DFT results

Compound; Symmetry; observed; Method; Cell volume per atom [Å³ per atom]
chalcopyrite InCuTe2; -; volume 29.33 Å³/atom (diffraction); PET-OMat-S (machine-learned potential); 31.2
Zn2CuNiAu2Ti2; P-4m2; -; HSEsol+SOC; 14.2